Computed values

| Formula | Symmetry | experiment | Method | Result |
|---|---|---|---|---|
| Cs3CePu2Te6 | C2/m, #12 | - | r2SCAN+rVV10 | effective mass of electrons along the crystallographic b axis 13 m₀; a-axis electron effective mass 14 m₀ |
| TaNbMoCr | F-43m, #216 | - | DFT-r2SCAN | wavelength of the dip in reflectivity 600 nm; R_min at the reflectivity dip 54 % |
| K2Pa2UTe6 | C2/m, #12 | - | r2SCAN+rVV10 | magnetic moment 0.5 Bohr magnetons per atom |
| CaLa2Ni | Cmcm, #63 | - | DFT-r2SCAN | energy width ΔE of the hyperbolic window 0.00 eV; ⟨ε_2^inter⟩ (800–2500 nm) 33 |
| Hf3NbC2N2 | R-3m | - | DFT-r2SCAN | ΔH_f -1.4 eV atom⁻¹ |
| KGaNpO5 | C2/c | - | DFT-r2SCAN | magnetic moment 0.0 Bohr magnetons per atom |
| SrPd6Pt6 | Immm, #71 | - | DFT-r2SCAN | Bader volume averaged over Sr sites 16.6 Å3; Bader volume averaged over Pd sites 16.3 Å3; Bader volume averaged over Pt sites 17.4 Å3 |
| Au5Zn2Al2 | C2/m, #12 | - | DFT-r2SCAN | unscreened Drude plasma energy 7.22 eV; smallest principal Drude plasma energy ħω_p 7.06 eV; plasmonic figure of merit −ε′/ε″ at 633 nm 0.87; total solar absorptance of an opaque surface 21 %; visible light transmittance of a 10 nm film 21 %; energy width ΔE of the hyperbolic window 0.00 eV |
| Ni9PtGe2 | P4/mmm | - | DFT-r2SCAN | ρ × λ (worst axis) 15.5 ×10⁻¹⁶ Ω m²; current spin polarization 36 % |
| C28H24HgN2O2S2 | P-1 | - | r2SCAN+rVV10 | electric field gradient V_zz at N -6.23 ×10²¹ V/m²; EFG asymmetry parameter η at the N site 0.52; N quadrupolar coupling constant C_Q (absolute value) 3.08 MHz; N NQR frequency ν_NQR (highest line) 2.71 MHz; electric field gradient V_zz at O -14.1 ×10²¹ V/m²; EFG asymmetry parameter η at the O site 0.41 |
| NaCoF3 | Cmcm, #63 | - | DFT-HSE06 | computed minimum vertical gap between the valence and conduction bands 5.00 eV |
| LaZn5 | Cmmm, #65 | LaZn5 (P6/mmm): volume = 18.36 Å³/atom (296 K, diffraction) | DFT-r2SCAN | cell volume per atom 19 Å³/atom |
| Mg2Au9 | C2/m, #12 | - | DFT-r2SCAN | cell volume per atom 17 Å³/atom |
| Ca4PdGa3 | Pmm2, #25 | - | DFT-r2SCAN | Drude plasma energy ħΩ_p 3.41 eV; r.m.s. Fermi speed 4.65 ×10⁵ m/s; ρ_0 × λ 21.5 ×10⁻¹⁶ Ω m²; ħω_p,min 1.77 eV; Drude plasma energy (maximum over directions) 4.55 eV; electrical resistivity times electron mean free path (ρ·λ) for transport along the best axis 13.0 ×10⁻¹⁶ Ω m² |
| RhSnSbO6 | P42nm, #102 | - | DFT-r2SCAN | density of states effective mass for electrons 0.54 m₀; conduction band effective density of states N_c at 300 K 9.9e+18 cm⁻³; spacing of the two lowest CBs 0.14 eV; hole effective mass 7.7 m₀; m*_DOS,h 9.9 m₀; effective DOS N_v (T = 300 K) 7.8e+20 cm⁻³ |
| Cs2AgYCl6 | Fm-3m, #225 | - | DFT-HSE06 | computed band gap 5.4 eV |
| Y3IrO6 | R-3 | - | DFT-r2SCAN | density of states effective mass for electrons 11 m₀; conduction band effective density of states N_c at 300 K 9.1e+20 cm⁻³; spacing of the two lowest CBs 0.00 eV; hole effective mass 8.5 m₀; m*_DOS,h 12 m₀; effective DOS N_v (T = 300 K) 1.1e+21 cm⁻³ |
| Li6MnSe4 | P63mc | - | DFT-r2SCAN | computed band gap 2.8 eV |
| CaRh2TeO6 | R3, #146 | - | DFT-r2SCAN | electron mass m* in the basal (ab) plane 1.5 m₀; electron effective mass m_e* along the c direction 1.4 m₀ |
| Ag3CrO4Cl | P4/nmm, #129 | - | r2SCAN with spin–orbit coupling | band gap E_g including spin-orbit coupling (r2SCAN) 1.31 eV |
| Y5Si2Sb2 | Cmce, #64 | - | r2SCAN+rVV10 | minimum Si–Si interatomic distance 2.93 Å; shortest Y–Si distance 2.94 Å; shortest Y–Sb distance 3.09 Å |
| ScPdP | P21/m | - | DFT-r2SCAN | shortest Pd–P distance 2.43 Å; shortest Sc–P distance 2.66 Å |
| Ba3ZnU2O9 | P-3m1 | - | r2SCAN+U | absolute value of the spin moment μ_S at the U site (SOC included) 0.82 μ_B |
| Y3Mg3CuZnAl | P-6, #174 | - | DFT-r2SCAN | shortest Mg–Cu distance 2.75 Å; shortest Mg–Al distance 2.92 Å; shortest Mg–Zn distance 2.92 Å; shortest Y–Zn distance 3.06 Å |